Q: What does optB88-vdW give for a two-dimensional crystal of GeSb₂Se₄ (remark: doubtful)?
A: The E_vac − E_CBM is 4.83 eV.

Q: What does LDA give for a germanium-on-arsenic substitution in In₃NPAs (space group P3m1) (substituted fraction x = 1/9)?
A: The density of states N(E) averaged over approximately EF ± 0.4 eV is 0.127 states/eV per atom.

Task: estimate the rev-vdW-DF2 result for ordered PdTe₀.₅Se₁.₅ (space group Pc).
Answer: density of states N(E) averaged over approximately EF ± 0.4 eV 0.585 states/eV per atom

Task: estimate the PBE result for Cs₂MnH₅F (space group I4mm).
Answer: largest atomic spin magnetic moment 3.315 Bohr magnetons

When BaS (cubic, Fm-3m) is measured, the electron affinity is 0.84 eV (800 K).
Q: What does PBE give for the (001) NaCl-type barium sulfide surface (12.9 Å thin film)?
A: The E_vac − E_CBM is 2.06 eV.

Task: estimate the r²SCAN+rVV10 result for the (001) LaNiSi₂ surface (space group Cmcm) (8.2 Å thin film).
Answer: electron work function 3.91 eV

Task: estimate the HSE06@PBE result for the (001) surface of diamond cubic Si (space group Fd-3m) (4.1 Å film, hydrogen-capped).
Answer: ionization energy 6.17 eV

Task: estimate the MACE-MPA-0 (machine-learned potential) result for an indium-on-tin substitution (site 1 of 2) in ε-AuSn₂ (substituted fraction x = 1/16).
Answer: substitutional energy -0.03 eV

As measured, H2FeO2 (Cmcm) has a volume of 7.45 Å³/atom (diffraction).
Q: What does rev-vdW-DF2 give for brucite-type H₂FeO₂?
A: The cell volume per atom is 8.0 Å^3/atom.

Task: estimate the LDA result for a neutral antimony-site vacancy in Al₃As₂Sb (space group Imm2) (30-atom supercell) (remark: doubtful: the moment doesn't fit the electron count, so bands are partly filled on this k-mesh).
Answer: net spin magnetisation per cell 0.551 Bohr magnetons and largest atomic spin magnetic moment 0.152 Bohr magnetons

Q: What does r²SCAN+rVV10 give for the (110) cubic double perovskite BYNO surface (9.0 Å thin film)?
A: The ionization energy is 5.52 eV.

Q: What does SevenNet-l3i5 (machine-learned potential) give for CrNb₂CN₂ (space group Immm)?
A: The formation energy per atom is -0.55 eV atom⁻¹.

Task: estimate the PBEsol result for a neutral Se vacancy in Mg2Cd2SeTe3 (space group Pmmm) (32-atom cell, from the pure elements).
Answer: defect formation enthalpy ΔHf 2.23 eV

Task: estimate the PET-OMAD-S (machine-learned potential) result for TaSiC₂ (space group P3m1).
Answer: bulk elastic modulus 208 GPa

In the lab, SiO2 (quartz, P3121) shows a band gap of 9.0 eV (approximate).
Task: estimate the HSE06@PBE result for silica (space group I4₁/amd).
Answer: theoretical band-gap energy 8.38 eV

Q: What does r²SCAN+rVV10 give for the (110) sodium bismuthide surface (space group Fm-3m) (16.1 Å thin film)?
A: The ionization energy is 3.43 eV.